First-principles data

Within TPSS, Y3PdZn2 (P4/mmm, tetragonal) (remark: doubtful: it includes the strain energy of another functional's geometry) is found to have a ΔH_f of -0.52 eV/atom. YRu2GeP (I4mm, tetragonal) was studied in DFT-PBEsol, where its lowest zone-centre optic mode frequency (negative when imaginary) equals 130.1 1/cm, its 300 K lattice-scattering resistivity in the basal plane equals 20.13 μΩ-cm, its phonon resistivity ρ_ph parallel to c at room temperature equals 8.187 μΩ-cm, its electron-phonon coupling parameter equals 0.250 and its electron mean free path at room temperature equals 10.83 nm. Pt5Au (P4/mmm, tetragonal) (biaxial ε_∥ = -2.4%, (001) plane) was studied in HSE12, where its volume per atom equals 15.4 A^3/atom. NiCu5 (P-6m2, hexagonal) was studied in DFT-PBEsol, where its volume per atom equals 11.1 A^3/atom. Ca2Ag3 (Immm, orthorhombic) was studied in PET-OMat-S (machine-learned potential), where its bulk elastic modulus equals 44 GPa. Within DFT-PBEsol, BaCdOPo (P63mc, hexagonal) is found to have a volume per atom of 28.6 A^3/atom. Within DFT-r2SCAN, Cd6ZrO8 (Fm-3m, cubic) is found to have a calculated direct gap E_g,dir of 0.765 eV. CsTlTiF6 (P312, trigonal) (lattice fixed to that of CsTlZrF6) was studied in vdW-DF3-opt2, where its calculated bandgap energy equals 4.32 eV. SrAu4P2 (R-3m, rhombohedral) was studied in MS0, where its ΔH_f equals -0.27 eV/atom. Within DFT-r2SCAN, wurtzite AlN (P63mc) (-2.4% biaxial strain in the (11-20) plane) is found to have a volume per atom of 10.1 A^3/atom. Experiment gives unstrained AlN (P63mc) a volume of 10.43 Å³/atom (diffraction). Within SevenNet-l3i5 (machine-learned potential), MgLiCuSnS4 (I-4, tetragonal) (biaxial ε_∥ = +2%, (001) plane) (remark: without LO-TO splitting) is found to have a top zone-centre optical mode of 349 1/cm. 15R-ZnS was studied in DFT-r2SCAN (remark: doubtful: a label or description may not fit the structure that was computed), where its lattice thermal conductivity at room temperature, averaged over x, y and z equals 33.23 W/m·K, its phonon thermal conductivity κ_ph in the plane normal to c at room temperature equals 33.87 W/m·K, its κ_L along the c axis at room temperature equals 31.95 W/m·K and its average lattice thermal conductivity of the isotopically pure crystal at room temperature equals 36.71 W/m·K. Measurements on ZnS (F-43m) find a thermal conductivity of 27 W/(m K) (300 K). Measurements on ZnS (wurtzite, P63mc) find a thermal conductivity of 27 W/(m K) (in the basal plane). Measurements on ZnS (zincblende, F-43m) find a thermal conductivity of 26.4 W/(m K) (273 K, mineral).